DFT results

beta-AlAgO2 | HSE06 hybrid DFT | volume 13 Å^3/atom [observed: volume = 12.73 Å³/atom (diffraction)]
La2Mg5Ca (I4/mmm) | GGA-PBEsol | volume 28 Å^3/atom
Sn3In5Au3Cu (Cm) | r2SCAN meta-GGA | volume 23 Å^3/atom
GaAl4As2Sb3 (Cm) | MACE-MPA-0 (machine-learned potential) | volume 27 Å^3/atom
MoO3 (P4/nmm) | GGA-PBEsol | volume 14 Å^3/atom [observed: MoO3 (Pnma): volume = 12.69 Å³/atom (diffraction)]
CuGeNO (Pmc21) | r2SCAN meta-GGA | volume 13 Å^3/atom
InAl2P3 (C2/m) | r2SCAN meta-GGA | volume 23 Å^3/atom
Ga2Rh3Mn (P-3m1) | GGA-PBEsol | volume 13 Å^3/atom